First-principles data

Crystal	Symmetry	System	lab value	Method	Remark	Result
NiAgCu3	Imm2	+1.5% biaxial strain in the (001) plane	-	DFT-r2SCAN	-	density of states within about 0.2 eV of the Fermi level 0.411 states/eV per atom
CoV	Pm-3m	on the lattice of VRu	-	HSEsol	-	density of states within about 0.2 eV of the Fermi level 0.235 states/eV per atom; spin polarisation near the Fermi level 67.28 %; largest spin moment on one atom 1.891 μB
LiRbTeF6	P312	-	-	DFT-HSE06	-	formation energy -2.51 eV/atom
Cs2S2O5	P1	-	-	DFT-PBEsol	doubtful	lattice constant a 5.310 Å
NbSn2ScO6	Amm2	-	-	LMBJ	-	hole mass (harmonic mean over directions) 0.717 m_e
HfCrC	P3m1	-	-	rMS-RPBEl	-	volume 13.3 Å³/atom
B2AsN	P-4m2	at 8 GPa	-	DFT-r2SCAN	-	change in volume -3.578 %
YMoN3	Ama2	-	-	DFT-r2SCAN	without LO-TO splitting	highest zone-center phonon frequency 930 cm-1
H2P2ZrO6	P-3	-	H2P2ZrO6 (P-3m1): volume = 12.89 Å³/atom (diffraction)	SevenNet-0+D3(BJ) (machine-learned potential)	-	volume 12.8 Å³/atom
CuLa2LiO2S2	P-4m2	-	-	r2SCAN+D4	-	theoretical band gap 2.43 eV
Ni2ZrSi2	I4/mmm	-0.75% uniaxial strain along [001]	-	PET-OMAD-S (machine-learned potential)	-	energy relative to the unstrained cell 0.299 meV/atom; uniaxial stress, positive in tension -0.956 GPa
ZrBaN2	P4/nmm	-	-	DFT-HSE06	without LO-TO splitting	highest zone-center phonon frequency 729 cm-1